First-principles data

GW (G0W0@PBE) gives AlSb (No. 216) (0.5 GPa) a theoretical E_gap of 1.69 eV. Experiment gives AlSb (cubic, F-43m) at ambient pressure a band gap of 1.62 eV (298 K).
LAK gives AlMo₃ (No. 71) a DOS within ~0.2 eV of EF of 0.686 states/eV per atom and an avg. Fermi velocity vF of 4.028 10⁵ m/s.
PET-OMat-S (machine-learned potential) predicts that B2 RuGa has a volume per atom of 13.9 Å^3/atom. In experiments on RuGa (Pm-3m), the volume is 13.64 Å³/atom (diffraction).
PET-MAD-S 1.6 (machine-learned potential) predicts that AlIn₂N₂Sb (No. 119) (remark: without LO-TO splitting) has an ω_max(Γ) of 654 cm⁻¹.
DFT-PBE gives Pt₃Pd (No. 221) a polycrystalline transverse sound velocity of 1.879 km/s and a Debye temperature (elastic) of 252.7 K.
GFN1-xTB (tight binding) predicts that zinc-blende SiGe (F-43m) (-1.6% biaxial strain in the (001) plane) has a volume per atom of 22.8 Å^3/atom.
r2SCAN+rVV10 gives Cd₂C (No. 225) a theoretical E_gap of 0.00 eV.
HSE06@PBE predicts that zincblende ZnSe (biaxially strained by +1.5% in the (001) plane) has a theoretical E_gap of 2.23 eV. In the lab, unstrained ZnSe (F-43m) shows a band gap of 2.58 eV (298 K).
DFT-PBE gives Mo₂N (No. 136) a DOS within ~0.2 eV of EF of 0.721 states/eV per atom.
TASK gives rocksalt CaSe (No. 225) (biaxially strained by -3% in the (001) plane) a theoretical E_gap of 3.14 eV. In experiments on unstrained CaSe (NaCl type, Fm-3m), the band gap is 3.85 eV (single crystal, 2 K, indirect, X conduction band to Γ valence band).
DFT-PBE predicts that AuCu3-type Pd₃Sc has a formation energy from the elements of -0.87 eV atom⁻¹.
PET-OMat-S (machine-learned potential) predicts that MgMoN2 (P63/mmc) (at 16 GPa) has a directionally averaged lattice thermal conductivity κL at room temperature of 78.49 W/(m K), an in-plane (⊥ c) lattice thermal conductivity at room temperature of 96.64 W/(m K), a c-axis lattice thermal conductivity at room temperature of 42.20 W/(m K) and a mean κ_lat of the monoisotopic crystal at room temperature of 102.7 W/(m K).
DFT-PBEsol gives face-centered tetragonal In a K0 of 45 GPa. Experiment gives it a bulk modulus of 41.1 GPa (tetragonal, 298 K).
DFT-PBEsol gives Na3As-type Li₃P a theoretical minimum direct energy gap of 2.037 eV.
DFT-PBEsol predicts that B3AlP4 (P3m1) (remark: without LO-TO splitting) has an ω_max(Γ) of 745 cm⁻¹.
DFT (r2SCAN) gives Al₂GaN₃ (No. 139) (-2.25% biaxial strain in (100), no Poisson relaxation) a theoretical minimum direct energy gap of 4.373 eV. As measured, Al2GaN3 (alloy, P63mc) has a band gap of 4.87 eV (film, optical transmittance and reflectance).
DFT-PBEsol predicts that BPS₄ (No. 82) has a hole effective mass (harmonic mean over directions) of 0.539 m_0, a GH of 28.37 GPa, an aggregate Young's modulus Y (VRH) of 68.57 GPa, a stiffness matrix element C11 of 78.54 GPa and a stiffness matrix element C12 of -2.61 GPa.
DFT (r2SCAN) gives zincblende BeS (No. 216) (+2.4% [111] uniaxial strain, lateral dimensions fixed) a hole effective mass (harmonic mean over directions) of 0.479 m_0, a ΔE vs. the undeformed cell of 5.238 meV per atom and an axial stress under uniaxial loading (tensile positive) of 4.792 GPa.
PET-OMAD-S (machine-learned potential) predicts that zinc-blende GaP (F-43m) (remark: without LO-TO splitting) has an ω_max(Γ) of 347 cm⁻¹. When it is measured, the highest zone-centre phonon is 364.2 cm⁻¹ (far-infrared ellipsometry).
vdW-DF-cx gives KMgH3 (Pm-3m) a volume per atom of 13.2 Å^3/atom. In the lab, it shows a volume of 13.04 Å³/atom (diffraction).
GLLB-SC predicts that rocksalt SrS (No. 225) (biaxially strained by +2.4% in the (001) plane) has a theoretical minimum direct energy gap of 5.361 eV. Measurements on unstrained SrS (NaCl type, Fm-3m) find a smallest direct gap of 4.83 eV (single crystal, 2 K, direct gap at X point).
DFT-PBE predicts that CaF2 (Fm-3m) (-0.5% biaxial strain in the (001) plane) has a volume per atom of 13.8 Å^3/atom. Experimentally, unstrained CaF2 (Fm-3m) has a volume of 13.59 Å³/atom (298 K, diffraction).
DFT-PBEsol gives Pt (No. 225) (biaxially strained by +1.5% in the (001) plane) a DOS within ~0.2 eV of EF of 1.789 states/eV per atom, an avg. Fermi velocity vF of 4.238 10⁵ m/s, a polarization-averaged intraband plasma energy of 8.826 eV, a Drude plasma frequency for light polarized in the basal plane of 8.810 eV, a Drude plasma energy ħω_p along the c axis of 8.857 eV and a direction-averaged resistivity scaling figure of merit (ρ0λ) of 3.507 10⁻¹⁶ Ω m². Measurements on unstrained Pt (Fm-3m) find a plasma energy of 5.1 eV and a plasma energy of 6.6 eV (300 K, infrared Drude fit). Measurements on unstrained Pt (fcc, Fm-3m) find a plasma energy of 5.15 eV (optical).
PET-OMAD-S (machine-learned potential) gives diamond-cubic Ge (Fd-3m) (at 4.5 GPa) a volume per atom of 21.5 Å^3/atom. As measured, Ge (Fd-3m) at ambient pressure has a volume of 22.64 Å³/atom (298 K, diffraction).